CaPbTi2O6 [P4mm, tetragonal], under an applied pressure of 7.5 GPa by DFT (PBE) => mean atomic volume 12 Å³ per atom
In3GaSe4 [P3m1], -1.5% uniaxial strain along [1-100] by MACE-MPA-0+D3(BJ) (machine-learned potential) => mean atomic volume 29 Å³ per atom
ferberite (iron tungstate) [P2/c, monoclinic] by DFT (PBE) => mean atomic volume 11 Å³ per atom; vs experiment: volume = 11.25 Å³/atom (diffraction)
spinel cobalt(II,III) oxide by r2SCAN meta-GGA => magnetic moment 0.9 μB per atom
CuCNTe [R3m, rhombohedral] by PBE+D3 => calculated band gap 1.3 eV
NaCu4Se3 [P4/mmm, tetragonal] by r2SCAN+rVV10 => electronic DOS in a window of about ±0.2 eV centered on the Fermi energy 0.370 states/eV per atom
SrNiOS [Pmmm, orthorhombic] by DFT (PBE) (remark: doubtful) => magnetic moment 0.2 μB per atom
Ag2HgSn [F-43m, cubic] by PET-MAD-S 1.6 (machine-learned potential) => ΔE_f 0.2 eV per atom